Compound  Symmetry  System  Theory  Remark  net spin moment [Bohr magnetons per atom]  measured
SbVAs2Cl2  P-6m2  on the lattice of SbVAs2Br2  GGA-PBE  -  0.1  -
trigonal Ag-Ni-Al compound AgNi₂Al  P3m1  -  GGA-PBE  -  0.1  -
Sr2MnCoO6  P4/mmm  -  GGA-PBEsol  -  0.5  -
trigonal chromium selenide CrSe₂  P-3m1  +1% uniaxial strain along [11-20]  LDA  -  0.7  -
trigonal chromium titanium niobium nitride CrTiNbN₃  P-3m1  P-3m1 order with 33% unlike pairs  GGA-PBE  -  0.4  -
Heusler Ni2MnSn  Fm-3m  -  revPBE  -  1.0  saturation moment per atom = 1.05 μB (L2_1 Heusler)
trigonal Fe-Ni compound Fe₂Ni  P-3m1  -  GGA-PBEsol  -  1.9  -
CoPd  P4/mmm  +2% biaxial strain in the (001) plane  LDA  -  1.1  unstrained CoPd (phase not stated): saturation moment per atom = 1.16 μB
monoclinic Sb₂RuFeO₆  C2/m  at 5 GPa  GGA-PBE  doubtful  0.5  -
cubic ordered Sr₀.₅Ca₀.₅RuO₃  Fm-3m  -  GGA-PBE  -  0.4  -
Ba2HfVS6  P-3m1  -  GGA-PBE  -  0.1  -
hexagonal Co-Ag compound CoAg  P-6m2  -  LDA (VWN)  -  0.8  -
TiV3O8  P2/m  -0.5% biaxial strain in the (001) plane  GGA-PBEsol  -  0.2  -
calcite-type TiBO3  R-3c  -  RPBE+U  -  0.2  -
Co7PtPd6  P4/mmm  at 4 GPa  GGA-PBEsol  -  1.1  -
cubic Mn-Rh-Cd compound MnRhCd₂  Fm-3m  at 6 GPa  GGA-PBE  -  0.9  -
tetragonal chromium oxide CrO₂  P4₂nm  -  GGA-PBE  not the ground state  0.0  CrO2 (rutile, P42/mnm): saturation moment per atom = 0.67 μB (0 K)
rhombohedral sodium chromium selenide NaCrSe₂  R-3m  +3% biaxial strain in the (0001) plane  PBE+U  -  0.8  unstrained NaCrSe2 (R-3m): saturation moment per atom = 0.75 μB (single crystal, in a saturating field, 2 K, SQUID magnetometry)
cubic potassium lithium manganese fluoride K₂LiMnF₆  Fm-3m  -  r2SCAN+rVV10  -  0.4  -
Fe2CoNi  P4mm  +1.5% uniaxial strain along [100]  GGA-PBEsol  -  1.8  -
GdScFe4  F-43m  at 3 GPa  GGA-PBEsol  not the ground state  2.1  -
SnVS₂Se₂  -  freestanding sheet  WC  -  0.1  -
tetragonal hafnium vanadium nitride HfVN₂  P4/mmm  -  GGA-PBE  not the ground state; doubtful  0.3  -
hexagonal molybdenum vanadium sulfide MoVS₄  P-6m2  -  optB88-vdW  -  0.1  -
CaCu5-type LaCo₅  P6/mmm  -  SCAN  -  1.2  saturation moment per atom = 1.18 μB (CaCu5 type)
orthorhombic copper cobalt tin sulfide Cu₂CoSnS₄  Fmm2  -  GGA-PBEsol  -  0.0  -
tetragonal Sm-Fe-Pb compound SmFe₂Pb₂  I4/mmm  -  GGA-PBE  -  2.1  -
rhombohedral iron cobalt oxide Fe₃Co₂O₅  R-3m  -0.5% uniaxial strain along [0001]  GGA-PBEsol  doubtful  1.8  -
rhombohedral strontium cadmium iridium oxide Sr₃CdIrO₆  R-3c  +1.6% biaxial strain in the (0001) plane  GGA-PBE  -  0.1  -
tetragonal Mn₆Cd₂CN  P4/mmm  -  LDA  -  1.5  -
Mn2PtPd5  P4/mmm  -  rSCAN  -  1.2  -
NiWO4  P2/c  -1.2% uniaxial strain along [001]  HSE06  -  0.3  -